Calculated properties

RbCl (Pm-3m), (110) surface, 11.0 Å film / HSE06@PBE / calculated minimum direct band gap: 5.535 eV [experiment: bulk RbCl (NaCl type, Fm-3m): band gap 8.2 eV]
FeOCl-type hafnium nitride chloride / PBE0@PBE / calculated minimum direct band gap: 4.014 eV [experiment: HfNCl (R-3m): smallest direct gap 4.0 eV (powder, optical spectroscopy)]
rubidium hexafluorosilicate (#225) / optB88-vdW / calculated minimum direct band gap: 7.330 eV
(010)-oriented InGaAlN₃ surface (#8), t_film = 4.9 Å / HSE06@PBE / calculated minimum direct band gap: 2.071 eV